Computed values

Compound & Space group & Functional & Volume [Å³/atom] & experiment \\
\hline
cesium mercury fluoride CsHgF6 & C2/m & DFT-r2SCAN & 19.9 & - \\
lanthanum bismuth sulfide La3BiS2 & P-3m1 & r2SCAN+rVV10 & 28.6 & - \\
GeLa4S2Se & P2/m & r2SCAN+rVV10 & 27.4 & - \\
potassium lead neptunium oxide K2PbNpO6 & Fm-3m & DFT-r2SCAN & 15.1 & - \\
Cd2URuO8 & Cmmm & DFT-r2SCAN & 13.3 & - \\
sodium calcium europium fluoride NaCa2EuF8 & I4/mmm & DFT-r2SCAN & 13.5 & - \\
Nb-W-Mo compound NbWMo3 & C2/m & DFT-r2SCAN & 16.1 & - \\
barium terbium niobium oxide Ba2TbNbO6 & I4/m & DFT-r2SCAN & 15.2 & volume = 15.19 Å³/atom (diffraction) \\
KIn(SeO4)2 & R-3 & DFT-r2SCAN & 15.0 & - \\
Y-Ag compound Y2Ag & P4/mmm & DFT-r2SCAN & 27.3 & - \\
Y2Fe3CoSi4 & P-4m2 & DFT-r2SCAN & 15.1 & - \\
lead manganese plutonium oxide PbMnPuO5 & P-1 & r2SCAN+U & 15.7 & - \\
ClMg2O4P & Pna21 & DFT-r2SCAN & 13.0 & - \\
Zr-Ti compound Zr3Ti & Cmcm & DFT-r2SCAN & 22.0 & - \\
V2Mn4GeSi & P4/mmm & DFT-r2SCAN & 13.5 & - \\
YMn4Ga4Al4 & I4/mmm & DFT-r2SCAN & 15.6 & - \\
Cu2GeS3 & Fdd2 & DFT-r2SCAN & 18.3 & - \\
Ti-Ni-Rh-In compound TiNiRhIn & F-43m & DFT-r2SCAN & 14.9 & - \\
cesium indium chloride CsInCl2 & C2/m & r2SCAN+rVV10 & 35.4 & - \\
Hf-Au-Al compound Hf2AuAl3 & R-3m & DFT-r2SCAN & 17.2 & - \\
Fe3Rh4Ge & P4/mmm & DFT-r2SCAN & 13.3 & - \\
Zr3InS & C2/m & DFT-r2SCAN & 21.1 & - \\
BaLa2In6 & P6/mmm & DFT-r2SCAN & 29.8 & - \\
F6SiSr & R-3 & DFT-r2SCAN & 13.7 & - \\
Ni-Ru compound Ni2Ru & C2/m & DFT-r2SCAN & 11.6 & - \\
C10H8Cl2Cu2N2 & P-1 & r2SCAN+rVV10 & 11.1 & volume = 11.92 Å³/atom (293 K, diffraction) \\
lithium zinc vanadium fluoride LiZnVF6 & P321 & r2SCAN+U & 10.7 & - \\
Sc-Mg-Ga compound Sc3MgGa & Cmcm & DFT-r2SCAN & 21.4 & - \\
Zr-Ru-Ga compound ZrRuGa2 & P21/m & DFT-r2SCAN & 16.5 & - \\
Br2Ge & Cmce & r2SCAN+rVV10 & 29.6 & Br2Ge (P21/c): volume = 30.49 Å³/atom (diffraction) \\
rubidium thallium ruthenium bromide RbTlRuBr6 & P312 & r2SCAN+rVV10 & 34.5 & - \\
cesium potassium gallium bromide CsK2GaBr4 & Cmcm & r2SCAN+rVV10 & 37.4 & - \\